CuGaSe2 (P-4m2) by LAK → calculated band gap 0.5 eV; vs experiment: CuGaSe2 (chalcopyrite, I-42d): band gap 1.72 eV
francium thallium chloride (FrTl2Cl3) (I4/mmm) by DD-PBE0 → calculated band gap 5.2 eV
TlSeO3F (P21/m) by r2SCAN+D3(BJ) → calculated band gap 1.8 eV
Mg5S4Te (I-4) by B3LYP → calculated band gap 4.3 eV
InGaNSb (P21/m) by optB86b-vdW → calculated band gap 0.0 eV
calcium copper selenide (CaCu2Se2) (C2/m) by PBEsol+U → calculated band gap 1.2 eV
indium gallium nitride (InGaN2) (I-42d) by r2SCAN0 → calculated band gap 2.4 eV; vs experiment: In0.5Ga0.5N (alloy, wurtzite, P63mc): band gap 1.75 eV (film, 295 K, optical absorption)
Cu-Ga-Sn compound Cu2Ga2Sn (P-3m1) by HSE06 hybrid DFT → calculated band gap 0.0 eV
Ru-Pt-Al compound RuPt2Al4 (R-3m), +1% [0001] uniaxial strain by DFT (PBEsol) → calculated band gap 0.0 eV
indium gallium nitride (In4GaN5) (Imm2) by HSE06 hybrid DFT → calculated band gap 0.8 eV; vs experiment: Ga0.2In0.8N (alloy, P63mc): band gap 0.98 eV (film, 10 K, photoluminescence)
cadmium zinc selenide (Cd2ZnSe3) (P3m1) by B1WC → calculated band gap 1.5 eV; vs experiment: Cd2ZnSe3 (alloy, P63mc): band gap 1.99 eV (295 K, photoluminescence)
Ag2RhO2F (P-3m1) by B3LYP → calculated band gap 1.5 eV